Simulation summary

Crystal  Space group  Theory  Result  measured
Bi<sub>4</sub>Se<sub>3</sub>S<sub>3</sub>  Pmc2<sub>1</sub>  r²SCAN+rVV10  density 7.29 g/cm3; energy above the lowest-energy combination of other phases 11 meV atom⁻¹; energy of cohesion 3.17 eV atom⁻¹  -
spinel Ni<sub>3</sub>O<sub>4</sub>  -  r²SCAN  maximum atomic magnetic moment μ<sub>max</sub> 1.70 Bohr magnetons; J<sub>s</sub> 0.00 T; absolute DOS spin polarization at E<sub>F</sub> 100 %; ferromagnetic stabilization energy relative to the lowest competing magnetic order -278.9 meV per magnetic atom  -
LuW<sub>2</sub>C<sub>3</sub>  P6<sub>3</sub>/mmc  r²SCAN  ΔE<sub>f</sub> -0.26 eV atom⁻¹  -
ilmenite NiTiO<sub>3</sub>  R-3  r²SCAN+U  volume per atom 10.1 Å³/atom  volume = 10.11 Å³/atom (diffraction)